Calculated properties

formula	symmetry	case	functional	remark	volume [Å³/atom]	expt.
herzenbergite (tin monosulfide)	-	-	MS1	doubtful: the cell may not be fully relaxed	25	volume 24.31 Å³/atom (diffraction)
Ti₄C₂AsP	P6̄m2, hexagonal	-	PET-OMAD-S (machine-learned potential)	-	13	-
SrIn₂I₄	C2/m, monoclinic	at p = 1 GPa	r²SCAN	-	41	-
pyrargyrite (silver thioantimonite)	-	-	HSE	-	24	volume 21.91 Å³/atom (diffraction)
Ge2Te3Se	Cm	-	HSE06+D3(BJ)	-	31	-
lithium indium oxide (LiInO₂)	P3m1, trigonal	-	PET-OMAD-S (machine-learned potential)	-	12	-
AlInSbBi	Pmm2, orthorhombic	(010) plane strained biaxially by -2.4%	HSE	-	32	-
Co₃RhSi₈	Pm3̄m, cubic	-	r²SCAN	-	13	-